Simulation summary

Q: What does r²SCAN+rVV10 give for Al$_2$S$_3$ in R$\bar{3}$?
A: The volume is 18 Å^3/atom.

Task: estimate the Stillinger-Weber (force field) result for Zn$_3$Hg$_2$S$_2$Te$_3$ in Imm2 (-1% uniaxial strain along [100]).
Answer: volume 27 Å^3/atom

Q: What does DFT-r2SCAN give for MgTe in P4$_2$/mnm (at 2 GPa)?
A: The volume is 33 Å^3/atom.
As measured, MgTe (P63mc) at ambient pressure has a volume of 32.42 Å³/atom (diffraction).

Task: estimate the HSE06+D3(BJ) result for Sn$_3$HfS$_4$Se$_4$ in P3m1.
Answer: volume 23 Å^3/atom

Q: What does MS-PBEl give for RuTa$_2$N in P$\bar{6}$m2?
A: The volume is 13 Å^3/atom.

Q: What does DFT-r2SCAN give for Sc2InAl2N5 in R-3m (-1.2% biaxial strain in the (0001) plane)?
A: The volume is 10 Å^3/atom.

Q: What does rev-vdW-DF2 give for CdSnSSe in P-6m2?
A: The volume is 25 Å^3/atom.

Q: What does rVV10 give for NbTaSSe$_3$ in P3m1?
A: The volume is 22 Å^3/atom.

Task: estimate the rMS-RPBEl result for Cs$_2$N$_3$I in P4/mbm.
Answer: volume 36 Å^3/atom

Q: What does HSE12s give for ScCuS$_2$ in I$\bar{4}$2d?
A: The volume is 21 Å^3/atom.
As measured, ScCuS2 (P3m1) has a volume of 18.40 Å³/atom (diffraction).

Q: What does PBE0-1/3 give for ZrNiF$_6$ in Fm$\bar{3}$m (-1.5% biaxial strain in the (001) plane)?
A: The volume is 16 Å^3/atom.

Task: estimate the DFT-PBEsol result for Mo$_9$W$_2$Nb in Immm (-0.75% biaxial strain in the (010) plane).
Answer: volume 15 Å^3/atom

Task: estimate the r²SCAN+D3(BJ) result for Lu$_2$H$_2$ClI$_3$ in P3m1.
Answer: volume 24 Å^3/atom

Q: What does r²SCAN+D3(BJ) give for SbSBr in C2/m (at 2 GPa)?
A: The volume is 25 Å^3/atom.
Measurements on SbSBr (Pnma) at ambient pressure find a volume of 26.18 Å³/atom (diffraction).

Task: estimate the DFT-HSE06 result for Co$_2$CaB$_2$N in I4/mmm (remark: doubtful: the cell isn't fully relaxed).
Answer: volume 11 Å^3/atom

Q: What does DFT-PBEsol give for C in Fd-3m (-0.5% uniaxial strain along [110])?
A: The volume is 6 Å^3/atom.
In the lab, unstrained C (Fd-3m) shows a volume of 5.67 Å³/atom (283 K, diffraction).

Q: What does DFT-PBEsol give for MgGaZn$_2$Li in I$\bar{4}$m2?
A: The volume is 19 Å^3/atom.

Q: What does MACE-MPA-0 (machine-learned potential) give for VSc$_3$N$_4$ in Cmmm?
A: The volume is 11 Å^3/atom.

Task: estimate the DFT-PBEsol result for Sr$_2$GeN$_2$F$_2$ in P$\bar{3}$m1.
Answer: volume 18 Å^3/atom

Q: What does BEEF-vdW give for AcRbSeTe in R3m?
A: The volume is 41 Å^3/atom.

Task: estimate the DFT (LDA) result for Al$_2$W$_2$Ti in P4/mbm.
Answer: volume 15 Å^3/atom

Q: What does DFT-PBEsol give for PtPdSr$_2$H$_8$ in C2/m?
A: The volume is 12 Å^3/atom.

Q: What does PET-MAD-S 1.6 (machine-learned potential) give for AlAgRbF$_6$ in C2?
A: The volume is 17 Å^3/atom.

Task: estimate the DFT-HSE06 result for AlGa$_2$AsSb$_2$ in P3m1.
Answer: volume 27 Å^3/atom

Q: What does PET-MAD-S 1.6 (machine-learned potential) give for Ni$_5$Ta in F$\bar{4}$3m?
A: The volume is 12 Å^3/atom.

Q: What does SevenNet-l3i5+D3(BJ) (machine-learned potential) give for TeSe2 in C2 (+1.6% uniaxial strain along [010]) (remark: doubtful: it relaxed to a cell whose proportions differ from the given one's by over 8%)?
A: The volume is 27 Å^3/atom.

Q: What does SG4 give for SnHgK$_2$Se$_4$ in I$\bar{4}$2m (+1.5% biaxial strain in the (001) plane)?
A: The volume is 29 Å^3/atom.
Measurements on unstrained SnHgK2Se4 (I-42m) find a volume of 28.27 Å³/atom (diffraction).

Q: What does vdW-DF3-opt1 give for rock salt ZrN (-3% uniaxial strain along [111])?
A: The volume is 12 Å^3/atom.
Experimentally, unstrained ZrN (Fm-3m) has a volume of 11.99 Å³/atom (diffraction).

Q: What does DFT-PBEsol give for Hg$_4$CdSe$_4$Te in I$\bar{4}$m2?
A: The volume is 30 Å^3/atom.

Q: What does PET-OMAD-S+D3(BJ) (machine-learned potential) give for Al2P2SeS5 in Cm?
A: The volume is 21 Å^3/atom.

Task: estimate the SevenNet-l3i5 (machine-learned potential) result for ZnGeN$_2$ in R$\bar{3}$m (+1% biaxial strain in the (10-10) plane).
Answer: volume 10 Å^3/atom
Experimentally, unstrained ZnGeN2 (Pna21) has a volume of 11.40 Å³/atom (diffraction).

Task: estimate the PET-OMat-S (machine-learned potential) result for VFe2Ni in P4/mmm (at 2.5 GPa).
Answer: volume 11 Å^3/atom